Calculated properties

HgAl₂Se₄ (I4̄, No. 82), in the HgAl₂S₄ lattice
functional: DFT (LDA)
theoretical smallest direct gap: 1.658 eV

rhombohedral GaF₃
functional: GW (G₀W₀@PBE)
theoretical band gap: 9.0 eV
measured: band gap = 9.8 eV

GaAl₂As₃ (I4̄m2, No. 119)
functional: PET-MAD-S 1.6 (machine-learned potential)
mean lattice thermal conductivity at 300 K: 41.04 W/(m K)
lattice thermal conductivity across the c axis at 300 K: 44.59 W/(m K)
mean lattice thermal conductivity at 300 K with a single isotope of each element: 41.55 W/(m K)

hexagonal diamond Si
functional: DFT-PBE
volume: 20 Å³ per atom
measured: Si (Fd-3m): volume = 20.02 Å³/atom (diffraction)

B1 MgSe
functional: DFT-PBEsol
electron effective mass: 0.28 electron masses

B₂AsSb (R3m, No. 160)
functional: DFT-PBEsol
theoretical band gap: 0.6 eV

KBa (Pm-3m)
functional: r²SCAN+D4
density of states within about 0.4 eV of the Fermi level: 1.415 states/eV per atom

antifluorite Na₂Se, +1% equibiaxial strain in (111)
functional: PET-OMAD-S (machine-learned potential)
energy relative to the unstrained cell: 0.733 meV/atom
mean in-plane stress, positive in tension: 0.443 GPa

B2 CoAl, under 12 GPa pressure
functional: DFT-PBEsol
density of states within about 0.2 eV of the Fermi level: 0.355 states/eV per atom
mean Fermi velocity: 3.141 10⁵ m/s
shear modulus (Hill average): 141.7 GPa
Young's modulus (Hill average): 356.3 GPa
elastic constant C11: 374.7 GPa
elastic constant C12: 179.9 GPa
measured: CoAl (Pm-3m) at ambient pressure: Young's modulus = 300 GPa

TaCu2Ga (Fm-3m)
functional: DFT (LDA)
Poisson's ratio (Hill average): 0.425

rutile ZnF₂
functional: GW (G₀W₀@PBE)
theoretical band gap: 6.9 eV
measured: band gap = 7.0 eV

NbMo (Pm3̄m, No. 221)
functional: DFT (LDA)
theoretical band gap: 0.0 eV